[PBE+D4] zinc-blende AlAs (F-43m), (110) surface, 4.1 Å film: electron affinity = 3.8 eV; vs measured: AlAs (zincblende, F-43m): electron affinity 3.5 eV (298 K)
[LDA] Ge2 Ni1 Pt1(010) surface (P2₁/m), 5.4 Å film: calculated energy gap = 0.0 eV
[SevenNet-0 (machine-learned potential)] zinc-blende AlSb: ΔHf = -0.2 eV/atom; vs measured: formation enthalpy -50.4 kJ/mol (zincblende, 298.15 K)
[HSE06@PBE] InGaO3 (R-3): calculated energy gap = 3.3 eV; vs measured: InGaO3 (β-Ga2O3 type, C2/m): band gap 3.3 eV (approximate)
[PBE+D3(BJ)] Cd1 Cl8 Mg2 Zn1 (P1̄): D_calc = 3.095 g/cc, mean nearest-neighbour distance = 2.506 Å, unit-cell edge length a = 6.233 Å, b-axis length = 7.333 Å, length of lattice vector c = 7.336 Å, mean nearest-neighbour (NN) distance of cadmium for a coordination number of 6 = 2.619 Å
[PBE0@PBE] S8 Sn3 Zr1 (R3̄m), Se_S defect (next to 3 Sn), 1 in 16: calculated largest spacing between adjacent energy levels near the Fermi level = 2.193 eV, calculated HOMO-LUMO gap = 2.193 eV
[HSE06@PBE] w-BN(112̄0) surface, 7.7 Å film: calculated direct band gap = 5.752 eV; vs measured: BN (hexagonal layered, P63/mmc): smallest direct gap 6.36 eV (film, 300 K, photocurrent excitation spectroscopy)
[PBEsol] InGaNAs (P3m1): average volume per atom = 19 Å3/atom
[LDA] GaAlNP (P3m1), (11-20) surface, 3.5 Å film: electron affinity = 3.4 eV
[PBE] Al5 In1 (C2/m), neutral V_In defect, 36-atom cell: density of electronic states g(E) within roughly 0.4 eV on either side of the Fermi level = 0.426 states/eV per atom
[PBEsol] chalcopyrite LiGaTe₂: average volume per atom = 29 Å3/atom
[PBEsol] Al6 Pt2 Ti1 (C2/m), Pb_Al defect (4-fold site), 1 in 24 (remark: doubtful: it includes the strain energy of another functional's geometry): substitution energy E_sub = 2.0 eV
[WC] zinc-blende BeS(110) surface, 15.5 Å film: ionization potential (IP) = 6.4 eV
[PBE] As3 O16 Sb1 Ta4 (P2): average volume per atom = 14 Å3/atom
[PBE+D3(BJ)] Al5 As3 P1 Sb1(010) surface (Imm2), 8.2 Å film (remark: doubtful: it includes the strain energy of another functional's geometry): surface energy σ = 0.9 J m⁻²
[MACE-MPA-0 (machine-learned potential)] Hf3ZrSe8 (P2/m), P substituting for Se (site 2 of 4), 1 in 16 (remark: doubtful: it includes the strain energy of another functional's geometry): substitution energy E_sub = 1.8 eV
[PBE] TiO₂ (anatase): c44 = 48.11 GPa, Poisson's ratio (Hill) = 0.360, longitudinal sound velocity vl (polycrystalline) = 8.207 km s⁻¹, S-wave velocity of the polycrystalline material = 3.837 km s⁻¹, θD from elastic constants = 567.0 K; vs measured: TiO2 (phase not stated): Poisson's ratio 0.28 (polycrystal, 298 K); TiO2 (rutile, P42/mnm): longitudinal speed of sound 9.2 km/s (polycrystal), transverse speed of sound 5.138 km/s (single crystal, 298 K, Hill average from single-crystal constants, ultrasonic pulse); TiO2 (tetragonal): Debye temperature 760 K (single crystal)
[HSE06] O1 S1 Th1(100) surface (P4/nmm), 3.9 Å film: calculated energy gap = 4.5 eV; vs measured: O1 S1 Th1 (P4/nmm): optical gap 2.22 eV (at an unstated temperature, by optical absorption, on a single crystal)
[HSE06@PBE] As1 Ga2 P1 (P4̄m2), neutral P_As defect, 32-atom cell: calculated largest spacing between adjacent energy levels near the Fermi level = 1.604 eV, calculated HOMO-LUMO gap = 1.604 eV; vs measured: undoped As1 Ga2 P1 (alloy, F-43m): band gap 2.0 eV (300 K)
[PBE] Mo3 N4 W1 (P3̄m1), neutral V_N defect (next to 3 Mo and 3 W), 32-atom cell, from the pure elements (remark: doubtful: it includes the strain energy of another functional's geometry): ΔEf = 1.1 eV
[PBE] Ag1 Pb1(110) surface (Pm3̄m), 12.9 Å film: mean nearest-neighbour distance = 3.101 Å, distance between the top and bottom atomic planes of the slab = 10.54 Å, smallest interatomic separation = 3.071 Å
[MACE-MPA-0 (machine-learned potential)] Mo1 S4 V1 (P6̄m2), neutral Vac_S defect (next to 3 V), 24-atom cell, from the pure elements (remark: doubtful: it includes the strain energy of another functional's geometry): ΔEf = 1.3 eV
[r2SCAN] Ga4 In1 P5(010) surface (Cm), 7.8 Å film: ionization potential (IP) = 5.6 eV
[LDA] Al1 As2 Ga1 In2 P2 (Fmm2): average volume per atom = 23 Å3/atom
[PBE] Hf3N2 (R3m): unit-cell edge length a = 3.194 Å, length of lattice vector c = 23.86 Å, D_calc = 13.32 g/cc, mean nearest-neighbour distance = 2.258 Å, smallest interatomic separation = 2.241 Å
[vdW-DF2] Na1 Tl1(110) surface (Pm3̄m), 16.3 Å film (remark: doubtful: it includes the strain energy of another functional's geometry): surface energy σ = 0.4 J m⁻²
[PET-OMAD-S (machine-learned potential)] Pb1 Se2 Sn1(112̄0) surface (R3̄m), 6.5 Å film: surface energy σ = 0.6 J m⁻²
[r2SCAN+D3(BJ)] 2H-WSSe: average volume per atom = 19 Å3/atom
[r2SCAN] AlB2-type YB₂ (P6/mmm): density of electronic states g(E) within roughly 0.2 eV on either side of the Fermi level = 0.277 states/eV per atom, average vF = 6.633 10⁵ m/s
[r2SCAN] C2 Hf6 N6 Ti1 Zr1 (Pm) (remark: doubtful: it includes the strain energy of another functional's geometry): enthalpy of mixing ΔH_mix from the R3m end members Hf₃ZrCN₃ and Hf₃TiCN₃ = 5.324 meV/atom
[PBE] Cd3 S1 Te2(100) surface (I4̄m2), 4.5 Å film: electron affinity = 3.7 eV
[PBE] cubic BaZrO₃ (Pm3̄m): calculated largest spacing between adjacent energy levels near the Fermi level = 3.237 eV, calculated HOMO-LUMO gap = 3.237 eV; vs measured: band gap 5.3 eV (cubic perovskite)